First-principles data

| Formula | Symmetry | Case | Functional | Remark | Result | measured |
|---|---|---|---|---|---|---|
| SrMg2O3 | Immm | - | MVS | - | calculated band gap 4.3 eV | - |
| AgInSn(112̄0) slab | No. 160 | 5.0 Å film | MACE-MPA-0 (machine-learned potential) | - | surface energy 0.4 J/m2 | - |
| CeIr2Sn2 | P4/nmm | - | GGA-PBEsol | - | volume 21 Å³/atom | volume = 20.33 Å³/atom (diffraction) |
| Si3C | Cmcm | (001) surface, 8.3 Å film | r²SCAN | - | surface energy 1.7 J/m2 | - |
| Ir5Rh4 | Immm | (001) surface, 17.1 Å film | HISS | doubtful: it includes the strain energy of another functional's geometry | surface energy 3.5 J/m2 | - |
| AsDyORu(100) slab | No. 129 | 4.0 Å film | r²SCAN | - | net magnetic moment 1.3 μB/atom | - |
| V2NbTa2C5 | R3m | neutral V vacancy (site 1 of 2), 40-atom cell, from the pure elements | PET-OMAD-S (machine-learned potential) | - | formation energy 5.0 eV | - |
| S₃SeTaW | No. 8 | 2D sheet, 3 layers | r2SCAN+D3(BJ) | doubtful | work function 6.0 eV | - |
| MgLa3Al2 | P-3m1 | - | r2SCAN+D4 | - | density of states within about 0.4 eV of the Fermi level 0.679 states/eV per atom | - |
| Ba₂O₆RuTi | No. 123 | neutral interstitial oxygen (Oᵢ), 30-atom cell, from the pure elements | MACE-MPA-0 (machine-learned potential) | - | formation energy 1.6 eV | - |
| V5Rh4Pd | P4/mmm | Ti substituting for V (site 1 of 3), 20% Ti | HISS | doubtful: the k-mesh, or the interpolation on it, may be too coarse | density of states within about 0.4 eV of the Fermi level 0.709 states/eV per atom | - |
| CsCuS | No. 63 | neutral vacant copper site (Va_Cu), 36-atom cell, from the pure elements | r2SCAN+D4 | - | formation energy 1.0 eV | - |
| Pb2SnSSe2 | Imm2 | - | GGA-PBEsol | - | volume 27 Å³/atom | - |
| bixbyite In₂O₃ | - | - | evGW@r2SCAN | - | calculated widest gap near the Fermi level 2.278 eV; calculated gap between filled and empty levels 2.278 eV | band gap = 2.7 eV |
| SeSr₆Te₅ | No. 12 | - | r²SCAN | - | hole mass (harmonic mean over directions) 0.397 m_e | - |
| PS₃Zn | No. 2 | 2D sheet, 2 layers | HISS | - | calculated smallest direct gap 4.749 eV | - |
| A15 AlNb₃ | - | - | OFR2 | - | density of states within about 0.4 eV of the Fermi level 1.251 states/eV per atom | - |
| GaMn₃N | No. 166 | - | BEEF-vdW | - | density of states within about 0.4 eV of the Fermi level 0.751 states/eV per atom; spin polarisation near the Fermi level -18.31 %; largest spin moment on one atom 1.029 μB | GaMn3N (cubic, Pm-3m): ordered moment = 2.34 μB (for Mn, 4.2 K) |
| Al₂Ga₂Mn₃(100) slab | No. 12 | 4.0 Å film | r²SCAN | - | net magnetic moment 1.5 μB/atom | - |
| Ga₂La₃Rh₁₈Si₁₀ | No. 5 | middle pair | r²SCAN | - | density of states within about 0.4 eV of the Fermi level 0.362 states/eV per atom; interaction energy of the pair (negative for attraction) 0.007 eV | - |
| PdSbSr(112̄0) slab | No. 187 | 6.8 Å film | TASK | - | calculated band gap 0.0 eV | - |
| C₂OZr₄ | No. 12 | - | GGA-PBEsol | without LO-TO splitting | highest zone-center phonon frequency 606 cm-1 | - |
| La₃NbO₇ | No. 63 | - | r2SCAN0 | - | calculated widest gap near the Fermi level 5.388 eV; calculated gap between filled and empty levels 5.388 eV | La3NbO7 (phase not stated): band gap = 3.9 eV (powder) |
| Cd2SSe | P-4m2 | - | HSE06 | - | calculated widest gap near the Fermi level 1.718 eV; calculated gap between filled and empty levels 1.718 eV | - |